Simulation summary

[r²SCAN+rVV10] tetragonal KSrSb in P4/nmm, tetragonal: bulk modulus B = 17 GPa
[r²SCAN+U] rhombohedral SrNi(SeO4)2 in R-3, rhombohedral, (10-14)-oriented surface: E_surf = 0.34 J/m^2
[a learned potential, on a structure that the potential relaxed and DFT didn't] NbTcO5 in P-1: V_MLIP (MLIP-relaxed geometry, not DFT-relaxed) = 11.33 Å3/atom, E_f (MLIP energy and geometry, not DFT-relaxed) = -2.077 eV per atom, MLIP energy above competing phases (MLIP-relaxed structure, no DFT relaxation) = 55 meV per atom
[HSE06] orthorhombic Sr5Bi6NiO12Br6 in Amm2, orthorhombic: calculated bandgap = 3.34 eV
[r²SCAN] triclinic FrWCl7 in P-1, triclinic, non-spin-polarized: ΔEf = -1.29 eV per atom
[r²SCAN] monoclinic Mn3Cu4Si in C2, monoclinic: net spin moment = 0.00 μB per atom
[r²SCAN] orthorhombic SrMg2Ge in Pnma, orthorhombic: mean atomic volume = 26.1 Å3/atom
[r²SCAN] Zn2Be3O3Te2 in P321: mean atomic volume = 19.5 Å3/atom
[r²SCAN] SiTe4 in P-4: net spin moment = 0.00 μB per atom
[r²SCAN+rVV10] orthorhombic Cs2Cd3Te4 in Ibam, orthorhombic: rigidity modulus = 10 GPa, tensile modulus = 26 GPa
[r²SCAN+U+rVV10] trirutile-type Li2MoF6 in P42/mnm, tetragonal: mean atomic volume = 10.8 Å3/atom; vs measured: volume = 11.21 Å³/atom (diffraction)
[r²SCAN] triclinic Ca2FeNbO6 in P1, triclinic: maximum atomic magnetic moment μ_max = 3.84 μB, μ0M = 0.00 T, E(lowest non-FM order) − E(FM) = -173 meV per magnetic atom